Calculated properties

[HSE06@PBE] Sb2 Te3, 2D form, both in-plane lattice constants changed by +1%: calculated bandgap = 0.96 eV
[PET-OMat-S (machine-learned potential)] rhombohedral perovskite LaAlO₃, +1% isotropic strain within the (112̄0) plane: volume = 11.3 Å³ per atom; vs experimental value: unstrained LaAlO3 (R-3c): volume = 10.85 Å³/atom (diffraction)
[PBEsol] ZrSe3, sheet, +0.8% biaxial strain in its plane: ΔE vs. the undeformed cell = 1.046 meV atom⁻¹, average in-plane stress (tensile positive) = 0.916 N/m
[PBEsol] LuTaPtZn in P4mm: volume = 17.8 Å³ per atom
[PBE] La2PbTiO6 in R-3, +3.6% biaxial strain in the (0001) plane, other dimensions held: CBM effective mass = 2.82 m₀
[EAM (force field)] Co6 Fe5 Pt1 in Pmmm (remark: without LO-TO splitting): highest phonon wavenumber at q = 0 (without LO–TO splitting) = 320 cm⁻¹
[PBE] Zn2SnSe2Te in P3m1, at 1.5 GPa: D_calc = 5.608 g/cm3, mean NN distance = 2.600 Å, Zn-site bond length averaged over the 6 nearest neighbours = 2.993 Å
[PBE] Hf1 Si2 V1 in Cmmm: D_calc = 7.775 g/cm3, mean NN distance = 2.551 Å, length of lattice vector a = 3.644 Å, unit cell dimension b = 4.487 Å, c lattice constant = 7.461 Å, Hf-site bond length averaged over the 12 nearest neighbours = 2.882 Å
[MS2] rock-salt NbC in Fm-3m, on the lattice of NbN: average DOS within approximately ±0.2 eV of the Fermi level = 0.337 states/eV per atom, Fermi-surface average of v_F = 8.655 10⁵ m/s
[PBE+D3(BJ)] Al1 Ga3 N3 P1 in P3m1, -0.75% isotropic strain within the (0001) plane: average DOS within approximately ±0.2 eV of the Fermi level = 0.060 states/eV per atom
[PBE] Pd1 Pt1 S2 Se2 in P2₁, uniaxial strain ∥ [100]: +1.5% (remark: doubtful: the gap is so narrow that the bands may be crossed or inverted): calculated E_g^dir = 0.664 eV
[PET-MAD-S 1.6 (machine-learned potential)] Hf5SiN8 in R-3m: lowest zone-center optical phonon frequency (negative if imaginary) = 57.34 cm⁻¹
[r²SCAN] Si5C4Ge in Imm2, -1.5% biaxial strain in the (001) plane (remark: doubtful): ΔE vs. the undeformed cell = 6.061 meV atom⁻¹
[MACE-MPA-0 (machine-learned potential)] Ge1 Li4 O10 Si1 Zr2 in P4̄m2: heat of formation = -2.70 eV atom⁻¹
[r²SCAN] C4 Si1 in R3m, -2% isotropic strain within the (0001) plane: calculated bandgap = 0.55 eV
[PBE] Fe1 H2 Ti1 in Cmmm, -1.6% isotropic strain within the (001) plane: net magnetization = 0.00 Bohr magnetons per atom
[PBE+D3(BJ)] Pd1 Pt3 Te4 in Cm, (010)-plane biaxial strain: +2%, cell clamped out of plane: average DOS within approximately ±0.2 eV of the Fermi level = 0.513 states/eV per atom, ΔE vs. the undeformed cell = 8.215 meV atom⁻¹, average of the two in-plane principal stresses (tension taken as positive) = 2.752 GPa
[SCAN] Ni1 Se1 Te1 in P3m1: calculated bandgap = 0.00 eV
[PBE] B2 CoFe in Pm3̄m: volume = 11.5 Å³ per atom; vs experimental value: volume = 11.66 Å³/atom (diffraction)
[PBE+U] NaVSeO4 in P-3m1: highest spin magnetic moment among all atomic sites = 2.700 μB
[PBE] Ag1 Co2 Pd2 Si5 in P4mm (remark: doubtful: it includes the strain energy of another functional's geometry): heat of formation = -0.14 eV atom⁻¹
[HSE06@PBE] Pb1 S3 Zr1 in P4mm: calculated bandgap = 2.37 eV
[CHGNet 0.3.0 (machine-learned potential)] Ag3 Li4 Na1 S4 in P4̄3m, (001)-plane biaxial strain: +2%, cell clamped out of plane: ΔE vs. the undeformed cell = 3.998 meV atom⁻¹, average of the two in-plane principal stresses (tension taken as positive) = 1.513 GPa
[SCAN] La2Ti2O5S in P4/mmm: average DOS within approximately ±0.2 eV of the Fermi level = 0.367 states/eV per atom
[PBEsol] Ba1 O6 Ti2 Zr1 in R32, at 6 GPa: volume = 11.6 Å³ per atom
[PBEsol] Al1 In1 N4 Y2 in P3m1, P3m1 atomic arrangement with 30% mixed pairs: heat of formation = -1.05 eV atom⁻¹
[HSE06@PBE] Ca1 Sr1 Te2 in R3̄m: calculated E_g^dir = 3.299 eV
[revPBE] Ag3 Cu3 Sn2 in Pm: volume = 17.7 Å³ per atom
[rev-vdW-DF2] CoNiSi4 in R-3m, +3% uniaxial strain along [0001]: average DOS within approximately ±0.2 eV of the Fermi level = 0.200 states/eV per atom, ΔE vs. the undeformed cell = 7.643 meV atom⁻¹, tension-positive uniaxial stress = 6.164 GPa
[PET-OMAD-S (machine-learned potential)] As4 B1 Ga1 In2 in I4̄: heat of formation = -0.10 eV atom⁻¹
[PBE+D3(BJ)] P4 S3 Se3 in Cm: shortest bond length from Se to its first coordination sphere = 2.320 Å, distance from selenium to the furthest atom in its first coordination sphere = 2.581 Å
[PBEsol] Li2 Pb1 Si1 in P6₃/mmc, at 2 GPa: length of lattice vector a = 4.777 Å, c lattice constant = 8.294 Å, D_calc = 5.048 g/cm3, mean NN distance = 2.731 Å, shortest bond length from Si to its first coordination sphere = 2.758 Å, distance from silicon to the furthest atom in its first coordination sphere = 3.072 Å